Compound; Space group; Case; Method; Remark; Result; lab value
anatase TiO2; I41/amd; -; r2SCAN0; -; calculated band gap 4.70 eV; band gap = 3.21 eV (anatase, powder, UV-vis diffuse reflectance)
Y2RuPtZn; Imm2; -; optB88-vdW; -; calculated band gap 0.00 eV; -
FeBiTe; P21/c; -; LDA+U; doubtful: the gap is so narrow that the bands may be crossed or inverted; calculated smallest direct gap 0.309 eV; -
LuAl2Si2; P-3m1; +0.8% biaxial strain in the (0001) plane; PBEsol+D3; -; "density of states within about 0.2 eV of the Fermi level 0.280 states/eV per atom; energy relative to the unstrained cell 1.002 meV/atom; mean in-plane stress, positive in tension 1.235 GPa"; -
rock-salt magnesium telluride; -; -; PET-MAD-S 1.6+D3(BJ) (machine-learned potential); -; energy relative to the R3m structure 45.78 meV/atom; -
Ti4Al3; P6/mmm; -; r2SCAN; -; phonon-limited resistivity at 300 K 23.4 μΩ cm; -
Al2ZrO5; Cmcm; +1% biaxial strain in the (001) plane, other dimensions held; MACE-MPA-0 (machine-learned potential); -; "energy relative to the unstrained cell 2.880 meV/atom; mean in-plane stress, positive in tension 3.909 GPa"; -
TaIrSi; F-43m; -; PET-OMAD-S (machine-learned potential); -; "shear modulus (Hill average) 57.29 GPa; Young's modulus (Hill average) 156.0 GPa; elastic constant C11 243.7 GPa; elastic constant C12 160.4 GPa; elastic constant C44 70.91 GPa; Poisson's ratio (Hill average) 0.362"; -
Mg3Ga2O6; R3m; -; PBEsol; -; "shear modulus (Hill average) 47.40 GPa; Young's modulus (Hill average) 128.7 GPa; elastic constant C11 220.8 GPa; elastic constant C12 146.0 GPa; elastic constant C13 94.65 GPa"; -
AlInGaAsP2; C2221; -; PBEsol; -; "Vickers hardness (empirical estimate) 5.985 GPa; longitudinal speed of sound in a polycrystal 5.460 km/s; transverse speed of sound in a polycrystal 3.051 km/s; elastic Debye temperature 357.4 K"; -
isokite (CaMgPO4F); -; [100], [010] shear strain component = +1.12%; r2SCAN; -; "energy relative to the unstrained cell 0.175 meV/atom; shear stress 0.450 GPa"; -
La3Au3SbP2H3; R3; -; PBEsol; without LO-TO splitting; highest zone-center phonon 1192 cm⁻¹; -